Task: estimate the GGA-PBE result for tetragonal Ir2ZnB2 (space group I4/mmm) ((001) biaxial strain, ε = -2.4%).
Answer: volume 11.1 Å³/atom
When unstrained Ir2ZnB2 (I4/mmm) is measured, the volume is 11.08 Å³/atom (diffraction).

Q: What does GGA-PBE give for tetragonal LiInSe2 (space group I4/mcm)?
A: The calculated band gap is 1.31 eV.
Measurements on LiInSe2 (orthorhombic, Pna21) find a band gap of 2.86 eV (direct).

Q: What does SevenNet-l3i5 (machine-learned potential) give for tetragonal Sr3Ti2SnO9 (space group P4/mmm)?
A: The formation energy is -2.82 eV/atom.

Task: estimate the GGA-PBEsol result for trigonal CsKSnF6 (space group P3m1).
Answer: calculated smallest direct gap 5.523 eV

Task: estimate the DFT-LDA result for SnCdSSe (space group R3m) (remark: without LO-TO splitting).
Answer: highest zone-center phonon 195 cm-1

Task: estimate the MACE-MPA-0+D3(BJ) (machine-learned potential) result for tetragonal TiSiO4 (space group I-4).
Answer: bulk modulus 15 GPa

Q: What does PBE+U give for monoclinic Mg2IrNiO6 (space group P21/c)?
A: The volume is 10.3 Å³/atom.

Task: estimate the DFT-LDA result for trigonal ZrVS4 (space group P-3m1).
Answer: density of states within about 0.4 eV of the Fermi level 0.474 states/eV per atom, spin polarisation near the Fermi level 50.82 % and largest spin moment on one atom 0.969 μB

Q: What does GGA-PBEsol give for tetragonal ordered AlAs0.5Sb0.5 (space group P-4m2) (-1% axial strain in the [110] direction) (remark: without LO-TO splitting)?
A: The highest zone-center phonon is 358 cm-1.

Q: What does GGA-PBEsol give for monoclinic CoNi3Ge2Si2 (space group Pm)?
A: The formation energy is -0.48 eV/atom.

Q: What does PBE+D3 give for Zn (space group R-3m)?
A: The density of states within about 0.2 eV of the Fermi level is 0.257 states/eV per atom and the mean Fermi velocity is 14.53 10⁵ m/s.

Task: estimate the rev-vdW-DF2 result for hexagonal ScZn2Se3F (space group P-6m2) (at 2 GPa).
Answer: volume 17.5 Å³/atom